Q: What does HSE06 hybrid DFT give for GeSe (Pmn21)?
A: The calculated smallest direct gap is 1.112 eV.
Experiment gives GeSe (Pnma) a smallest direct gap of 1.15 eV (single crystal, room-temperature absorption).

Task: estimate the DD-r2SCANH result for TlHF2 (R-3m) (-0.5% uniaxial strain along [0001]).
Answer: calculated smallest direct gap 7.675 eV

Q: What does HSE06 hybrid DFT give for GaIn4NAs4 (I-4, no. 82)?
A: The calculated smallest direct gap is 0.338 eV and the hole mass (harmonic mean over directions) is 0.065 m_e.

Q: What does PBEsol+SOC give for Be4KAs3 (P4/mmm, no. 123)?
A: The calculated smallest direct gap is 0.737 eV.

Task: estimate the B3PW91 result for ordered Mg0.5Cd0.5Se (P-4m2, no. 115) (with the lattice vectors of MgCdS2).
Answer: calculated smallest direct gap 3.077 eV

Task: estimate the HSE06 hybrid DFT result for AlSr2O3H (I4mm, no. 107) (at a pressure of 6 GPa).
Answer: calculated smallest direct gap 6.076 eV

Task: estimate the HSE06 hybrid DFT result for Sn2Ge3SeTe4 (R3m, no. 160) ((11-20)-plane biaxial strain: -1.6%).
Answer: calculated smallest direct gap 0.628 eV

Task: estimate the PBEsol0 result for perovskite lanthanum indate.
Answer: calculated smallest direct gap 4.952 eV

Q: What does HISS give for Mg2GeO4 (Fd-3m) (+1.5% uniaxial strain along [001])?
A: The calculated smallest direct gap is 6.548 eV, the energy relative to the unstrained cell is 1.644 meV/atom and the uniaxial stress, positive in tension is 3.553 GPa.
Experimentally, Mg2GeO4 (spinel, Fd-3m) has an optical gap of 5.1 eV (film, spectroscopic ellipsometry).

Task: estimate the r2SCAN+D3(BJ) result for Zr2Sn3S10 (P-3m1).
Answer: calculated smallest direct gap 1.886 eV

Q: What does HSE06 hybrid DFT give for SnPbTeSe (P21/m, no. 11)?
A: The calculated smallest direct gap is 0.604 eV.

Q: What does B3LYP+SOC give for AlGaBeSe4 (I-4, no. 82) ((001)-plane biaxial strain: +0.8%)?
A: The calculated smallest direct gap is 2.698 eV, the energy relative to the unstrained cell is 0.738 meV/atom and the mean in-plane stress, positive in tension is 0.614 GPa.